* ZrSiO4 (space group I41/amd): DD-RSH-CAM with spin-orbit coupling calculated E_gap 8.04 eV [measured: band gap = 6.5 eV (body-centred tetragonal, approximate experimental value)]
* MgGa3GeN5 (space group C2221): r²SCAN calculated E_gap 2.47 eV
* Be₂Ga₃BO₈ (space group R3): r²SCAN calculated E_gap 4.32 eV
* SrCuB₃As (space group I4/mmm): r²SCAN calculated E_gap 0.00 eV
* YScO₄H₂ (space group R-3m): an optimally tuned hybrid with spin-orbit coupling calculated E_gap 6.86 eV
* SiSF₈ (space group R3m): HSE calculated E_gap 7.13 eV
* Hf₂Nb₇V₂Tc (space group P4/mmm): r²SCAN calculated E_gap 0.00 eV
* Tl8Cd3Zn9Te16 (space group P2): HSE calculated E_gap 1.18 eV
* Tb₂BeGe₂ (space group P4/mbm): r²SCAN (remark: 4f levels left out) calculated E_gap 0.00 eV
* barium tetratitanate (BaTi₄O₉) (space group Pmmn): DD-RSH-CAM with spin-orbit coupling calculated E_gap 5.61 eV [measured: band gap = 3.7 eV]
* Cu₂SiS₃ (space group Cmc2₁): HSE calculated E_gap 2.50 eV [measured: Cu2SiS3 (Cc): band gap = 2.56 eV (powder)]
* ThIrSb (space group P63mc): HSE calculated E_gap 0.00 eV
* ZnAlON (space group P3m1): DD-r2SCANH with spin-orbit coupling calculated E_gap 4.82 eV
* cubic strontium manganite: HSE calculated E_gap 1.93 eV [measured: SrMnO3 (4H hexagonal perovskite, P63/mmc): band gap = 2.5 eV (film, UV-Vis transmission)]
* NaHoSe₂ (space group R-3m): HSE (remark: 4f levels left out) calculated E_gap 2.63 eV
* YBeSi (space group I4₁md): r²SCAN calculated E_gap 0.00 eV